Simulation summary

Formula & Symmetry & Theory & Result & experiment \\
\hline
HgAgTlTe$_{2}$ & Pnma & HSE06 hybrid DFT & calculated direct gap E$_{g}$^dir 0.94 eV & - \\
MgKP & P4/nmm & HSEsol & volume 24.4 Å³/atom & - \\
Ni$_{2}$NaTeO$_{6}$ & Ama2 & r2SCAN+rVV10 & density ρ 4.77 g cm⁻³; energy relative to the most stable decomposition products 44 meV/atom; E$_{coh}$ 4.36 eV per atom & - \\
V$_{2}$O$_{5}$ & P4/nmm & r2SCAN+U & volume 13.0 Å³/atom & V2O5 (Pmmn): volume = 12.65 Å³/atom (diffraction) \\
W$_{4}$K$_{2}$O$_{13}$ & P$\bar{1}$ & r2SCAN+rVV10 & density ρ 6.15 g cm⁻³; energy relative to the most stable decomposition products 1 meV/atom; E$_{coh}$ 6.20 eV per atom & - \\
SrBr$_{2}$ & I4$_{1}$/amd & r2SCAN meta-GGA & net spin moment 0.00 μB/atom & - \\
LiAlH4 & P3121 & r2SCAN meta-GGA & compression modulus 7 GPa & - \\
CsCuCo2O6 & P-1 & r2SCAN meta-GGA & density ρ 4.65 g cm⁻³; energy relative to the most stable decomposition products 30 meV/atom; E$_{coh}$ 4.25 eV per atom & - \\
V$_{2}$CrO$_{6}$ & Pc & r2SCAN+U & density ρ 4.64 g cm⁻³; energy relative to the most stable decomposition products 28 meV/atom & - \\
Co$_{8}$Fe$_{7}$Mn$_{2}$B$_{2}$ & Cmmm & DFT (PBE) & density ρ 8.02 g cm⁻³; energy relative to the most stable decomposition products 18 meV/atom; E$_{coh}$ 5.13 eV per atom; electronic density of states at the Fermi level N(E$_{F}$) 0.63 per eV per atom & - \\
RaCdBr4 & I41/a & r2SCAN+rVV10 & formation enthalpy -1.73 eV per atom & - \\
WO$_{3}$ & P2$_{1}$/c & GW (G0W0@r2SCAN) & calculated VBM–CBM gap 3.29 eV & WO3 (phase not stated): band gap = 2.6 eV (direct) \\